DFT results

Mg2CoAl in P63/mmc, #194; HSE06; elastic modulus C33: 88.27 GPa; elastic modulus C44: 40.93 GPa; Poisson's ratio (Hill): 0.328; speed of sound (longitudinal, polycrystalline): 5.934 km s⁻¹; transverse wave speed cT in a polycrystalline solid: 3.004 km s⁻¹; Debye temperature from elastic constants: 395.2 K
TlSnSbBr6 in P312, -1.2% biaxial strain in the (0001) plane; HSE06; computed min. direct gap: 2.738 eV; strain energy: 0.817 meV per atom; average in-plane stress (tensile positive): -0.266 GPa
NO2 in P-1, #2, 3 GPa; r²SCAN+D3(BJ) (remark: doubtful); hole eff. mass (directional harmonic avg.): 1.125 mₑ
Rh4CuAl5 in P4/mmm, #123; SOGGA11; average volume per atom: 14 Å^3/atom
LaTaO4 in I41/a, #88, 20 GPa; r2SCAN; average volume per atom: 12 Å^3/atom [experiment: LaTaO4 (Cmc21) at ambient pressure: volume 13.63 Å³/atom (diffraction)]
RbO3I in R3m, #160; r2SCAN; volumetric mass density: 4.656 g/cm^3; cell parameter a: 6.392 Å; average distance from the Rb site to its 12 nearest neighbors: 3.229 Å [experiment: density 4.56 g/cm³, a = 4.52 Å (perovskite, pseudocubic one-formula cell)]
BaP2O6 in C2/c, #15; N12; computed electronic band gap: 5.6 eV
Cr5Ir in P4/mmm, #123, ε_biax = -3% in the (001) plane; r2SCAN (remark: doubtful); N(E) within ~0.2 eV of EF: 0.703 states/eV per atom; spin polarisation near the Fermi level: 20.05 %; largest single-site spin moment (m_max): 1.854 Bohr magnetons
La2Cu2AlGa5 in Amm2, -1.2% uniaxial strain along [001]; PBEsol; average volume per atom: 19 Å^3/atom
Y8S3 in R-3m, #166; SevenNet-0 (machine-learned potential); shear modulus (VRH average): 13.47 GPa; E_VRH: 37.42 GPa; elastic modulus C11: 69.72 GPa; elastic modulus C12: 41.16 GPa; elastic modulus C13: 52.21 GPa; elastic modulus C33: 89.72 GPa
Ru6CoAu in Pm-3, #200; PBEsol+DMFT; largest local d moment surviving at long times in the paramagnet: 0.748 Bohr magnetons; maximum short-time (τ = 0) d-shell moment: 1.657 Bohr magnetons; quasiparticle mass renormalization: 1.542
InGaAl5P7 in R3m, #160, ε_biax = +1% in the (0001) plane; PBEsol; hole eff. mass (directional harmonic avg.): 0.381 mₑ; strain energy: 2.310 meV per atom; average in-plane stress (tensile positive): 1.734 GPa